r²SCAN+rVV10 gives CoPt2SnSe8 in C2/m (treated as non-magnetic) a volume of 21.1 Å³/atom.
DFT (r2SCAN) gives magnesium thioaluminate (MgAl2S4) in P-42c a magnetic moment of 0.00 μB/atom.
r²SCAN+U+rVV10 predicts that LiMnBr3 in R3c has a magnetic moment of 0.00 μB/atom.
DFT (r2SCAN) predicts that PbHfO4 in P21212 has a computed least direct gap of 1.84 eV.
r²SCAN+rVV10 gives CsMnPd3As2 in Pnma a formation energy of -0.47 eV/atom.
r²SCAN+D4 predicts that AuPTe in P212121 has a density of 7.87 g/cm³ and an energy above competing phases of 134 meV/atom.
DFT (r2SCAN) gives tantalum orthoborate (TaBO4) in I41/amd a volume of 8.8 Å³/atom. When it is measured, the volume is 8.82 Å³/atom (diffraction).
r²SCAN+U predicts that Sr2HfTiO6 in P21/c has a volume of 12.8 Å³/atom.
DFT (r2SCAN) gives BaCuSn in P63/mmc a magnetic moment of 0.00 μB/atom.
r²SCAN+rVV10 gives Tl2SeCl6 in Fm-3m a density of 4.97 g/cm³, an energy above competing phases of -31 meV/atom and a cohesive energy of 2.58 eV/atom.
r²SCAN+rVV10 gives Tl2Bi2SnS6 in P-31m a volume of 27.4 Å³/atom.
DFT (r2SCAN) gives CrFeB2 in I41md a formation energy of -0.33 eV/atom.
DFT (r2SCAN) gives CaMnCoSi2 in P4/nmm a formation energy of -0.50 eV/atom.
DFT (r2SCAN) gives NaTcO3 in Pnma a density of 5.12 g/cm³ and a states at Fermi level of 0.43 per eV per atom.
PBEsol+DMFT at 600 K, paramagnetic gives MnFeTe2 in Pccm (double counting: following, kelvin: 600) a gap of the paramagnet by DMFT of 1.2 eV, a paramagnet's largest lasting local moment along one axis by DMFT of 4.7 μB and a largest instantaneous local moment along one axis by DMFT of 4.70 μB.
DFT (r2SCAN) gives matlockite-type BaBrF in P4/nmm an electronic permittivity by r2SCAN of 3.10.